DFT results

Formula, Space group, Theory, Formation energy per atom [eV atom⁻¹], experiment
MgZnIn14, P4/mmm, DFT-r2SCAN, 0.01, -
rhombohedral SnBi₂CaO₆, "R3, No. 146", DFT-r2SCAN, -1.85, -
orthorhombic Sn₅Zn₃Ba₂, "Ibam, No. 72", DFT-r2SCAN, -0.43, -
triclinic Ta₂KCl₁₁, "P-1, No. 2", r2SCAN+rVV10, -1.77, -
orthorhombic ZnAu₂Ag, "Imm2, No. 44", DFT-r2SCAN, -0.13, -
orthorhombic Pd₅RhFe₂, "Pbam, No. 55", DFT-r2SCAN, -0.13, -
tetragonal MgScSi, "I4/mmm, No. 139", DFT-r2SCAN, -0.53, -
orthorhombic SnIn₆Mg₅, "Immm, No. 71", DFT-r2SCAN, -0.09, -
Hg2Mo2O7, P2/c, DFT-r2SCAN, -1.63, -
orthorhombic HfCuYS₄, "Imma, No. 74", DFT-r2SCAN, -1.68, -
monoclinic KHTeOF₄, "P2₁, No. 4", DFT-r2SCAN, -2.18, -
tetragonal Ru₂Ti₃, "P4/mmm, No. 123", DFT-r2SCAN, -0.66, -
monoclinic BiSn₂La₆Se₃, "C2/m, No. 12", r2SCAN+rVV10, -1.65, -
orthorhombic GaPdNaO₄, "Imma, No. 74", DFT-r2SCAN, -1.40, -
orthorhombic Al₅Rh₆Zr, "Cmmm, No. 65", DFT-r2SCAN, -1.10, -
cubic FeY₃Ca, "Pm-3m, No. 221", DFT-r2SCAN, 0.17, -
triclinic AlAg₂SbSe₄, "P1, No. 1", r2SCAN+rVV10, -0.39, -
MnAgAu6, Amm2, DFT-r2SCAN, -0.09, -
ZrTi4Ga2, Cmmm, DFT-r2SCAN, -0.34, -
cubic YCe₃S₄, "Pm-3m, No. 221", DFT-r2SCAN, -2.31, -
trigonal Nb₂YBa₃O₉, "P-3m1, No. 164", DFT-r2SCAN, -3.29, -
tetragonal W₄TbNa₅O₁₆, "I4₁/a, No. 88", DFT-r2SCAN, -2.53, -
cubic Cu₇Ge, "Fm-3m, No. 225", DFT-r2SCAN, 0.01, -
monoclinic Ga₆Mn₅, "C2/m, No. 12", DFT-r2SCAN, -0.18, -
tetragonal AlIn₂AuBa, "I4mm, No. 107", DFT-r2SCAN, -0.57, -
rhombohedral Au₄MgSc₃, "R-3m, No. 166", DFT-r2SCAN, -0.82, -
monoclinic SmPN₃, "C2/c, No. 15", DFT-r2SCAN, -1.01, -
tetragonal TaOF₃, "P4₂/mnm, No. 136", r2SCAN+rVV10, -3.37, -
orthorhombic Ru₅VTi₆, "Immm, No. 71", DFT-r2SCAN, -0.71, -
orthorhombic In₄Pt₂LaCa, "Amm2, No. 38", DFT-r2SCAN, -0.86, -
tetragonal GaNi₁₄Hf, "P4/mmm, No. 123", DFT-r2SCAN, -0.13, -
hexagonal Al₂Zr, "P6₃/mmc, No. 194", DFT-r2SCAN, -0.60, "Al2Zr (C14 Laves, MgZn2 type (hP12), P63/mmc): formation enthalpy -168.9 kJ/mol (298 K, solution calorimetry in liquid Al)"